Computed values

Q: What does MACE-MPA-0 (machine-learned potential) give for CdZnSn2O6 [R3]?
A: The volume is 12.7 A^3/atom.

Q: What does rigid-ion Morse (force field) give for double perovskite TiCa2SiO6?
A: The volume is 10.5 A^3/atom.
Experiment gives it a volume of 10.17 Å³/atom (diffraction).

Task: estimate the DFT-PBEsol result for Ti3HfSi3Ge [Pm, no. 6].
Answer: volume 15.4 A^3/atom

Q: What does r²SCAN+D3(BJ) give for MgSnO2 [P4mm, no. 99]?
A: The volume is 17.2 A^3/atom.

Q: What does MACE-MPA-0 (machine-learned potential) give for Mo3Ti [R-3m, no. 166]?
A: The volume is 15.9 A^3/atom.

Q: What does PBE+D3(BJ) give for KNa2SbI6 [P4/m]?
A: The volume is 44.5 A^3/atom.

Task: estimate the MACE-MPA-0 (machine-learned potential) result for ZrCaC4 [P-1, no. 2] (under biaxial strain of +1.2% in the (001) plane).
Answer: volume 13.2 A^3/atom

Task: estimate the DFT-PBE result for NiSnV2O8 [C2/m].
Answer: volume 12.8 A^3/atom